DFT results

In the lab, bulk SbI3 (R-3) shows a band gap of 2.3 eV. DFT (LDA) predicts that a sheet of rhombohedral SbI3 (R-3) (1 layer) has a calculated direct gap E_g,dir of 2.305 eV.
hybrid DFT (HSE06) gives the (010) facet of monoclinic potassium hydrosulfide (KHS) (P2₁/m) (12.2 Å thick) a calculated direct gap E_g,dir of 4.220 eV.
In experiments on bulk Si (Fd-3m), the smallest direct gap is 3.4 eV (298 K, at Γ). DFT-PBEsol gives the (111) facet of silicon (Si) (H-terminated 12.5 Å slab) a calculated direct gap E_g,dir of 1.662 eV.
PBE+D3 predicts that an orthorhombic MgCd₂Te₃(010) slab (Imm2) (20.6 Å thick) has a calculated direct gap E_g,dir of 1.534 eV.
Experiment gives bulk CdTe (zincblende, F-43m) a band gap of 1.56 eV (300 K). PBE0@PBE predicts that the (110) facet of cadmium telluride (CdTe) (16.1 Å thick) has a calculated direct gap E_g,dir of 2.566 eV.
PBE+D3 gives boehmite (HAlO₂) (Cmc2₁) a calculated direct gap E_g,dir of 5.523 eV.
Experiment gives bulk KF (rocksalt, Fm-3m) a band gap of 10.7 eV. SCAN predicts that the (001) facet of carobbiite (potassium fluoride) (21.2 Å thick) has a calculated direct gap E_g,dir of 6.076 eV.
As measured, Zn0.8Mg0.2O (alloy, Fm-3m) has a smallest direct gap of 4.73 eV (film, abstract says band gap). DFT-PBEsol predicts that monoclinic MgZn₄O₅ (C2/m) has a calculated direct gap E_g,dir of 1.693 eV.
HSE06@PBE predicts that a 2D form of monoclinic SnGeSe₂ (P2₁/m) (1 monolayer) has a calculated direct gap E_g,dir of 1.615 eV.
HSE06@PBE gives a 2D form of monoclinic In₃Ga₃Se₂Te₄ (Cm) (1 monolayer) a calculated direct gap E_g,dir of 2.077 eV.
Experiment gives ScNbO4 (monoclinic wolframite-type, P2/c) a band gap of 4.8 eV (powder, UV-vis diffuse reflectance). DFT-PBE gives orthorhombic scandium niobate (ScNbO₄) (Pmn2₁) a calculated direct gap E_g,dir of 2.686 eV.
SCAN predicts that a 2D form of monoclinic HfTiS₄ (P2/m) (2 ML) has a calculated direct gap E_g,dir of 0.598 eV.
DFT (r2SCAN) gives a monoclinic GaAlS₃(100) slab (C2/m) (7.6 Å thick) a calculated direct gap E_g,dir of 1.270 eV.
HSE06@PBE gives a monoclinic SnGe₂Te₃(010) slab (Cm) (4.2 Å thick) a calculated direct gap E_g,dir of 1.109 eV.
In the lab, YNbO4 (C2/c) shows an optical gap of 4.1 eV (absorbance spectrum). BLYP predicts that monoclinic yttrium niobate (YNbO₄) (P2/c) has a calculated direct gap E_g,dir of 3.741 eV.
DFT-PBE predicts that a Fe2P-type barium chloride(101̄0) slab (6.9 Å thick) has a calculated direct gap E_g,dir of 5.362 eV.
HSE06@PBE predicts that a monoclinic PtPdSe₄(010) slab (P2₁/c) (5.9 Å thick) has a calculated direct gap E_g,dir of 1.707 eV.
hybrid DFT (HSE06) predicts that a monoclinic PdCdO₃(010) slab (Cc) (21.3 Å thick) has a calculated direct gap E_g,dir of 0.284 eV.
When bulk AgCl (Fm-3m) is measured, the smallest direct gap is 5.15 eV. PBE0@PBE gives a rock-salt silver chloride(001) slab (Fm3̄m) (5.4 Å thick) a calculated direct gap E_g,dir of 4.576 eV.
DFT (LDA) predicts that a sheet of Sn2GeS2Se4 (Cm) (1 layer) has a calculated direct gap E_g,dir of 0.327 eV.
Experimentally, InS (β, orthorhombic) has a smallest direct gap of 2.58 eV. HSE06@PBE gives hexagonal indium monosulfide (InS) (P6₃/mmc) a calculated direct gap E_g,dir of 1.599 eV.
hybrid DFT (HSE06) predicts that a rhombohedral SnSi₃(112̄0) slab (R3m) (H-terminated 10.2 Å slab) has a calculated direct gap E_g,dir of 1.629 eV.
HSE06@PBE gives the (11-20) surface of InAlSb2 (R3m) (9.1 Å film) a calculated direct gap E_g,dir of 1.484 eV.
DFT (r2SCAN) predicts that a monoclinic HfTiSe₄(010) slab (P2₁/m) (7.7 Å thick) has a calculated direct gap E_g,dir of 1.095 eV.